First-principles data

[r²SCAN] MgMnO3 (magnesium manganese oxide) [Cmcm] (remark: not the ground state): maximum local spin moment = 2.268 μ_B [measured: MgMnO3 (R-3): ordered moment = 2.527 μB (for Mn, 3 K, powder neutron diffraction)]
[DD-PBE0] C4H3BrN2 [P21/c], P = 4 GPa: calculated Eg (direct) = 5.162 eV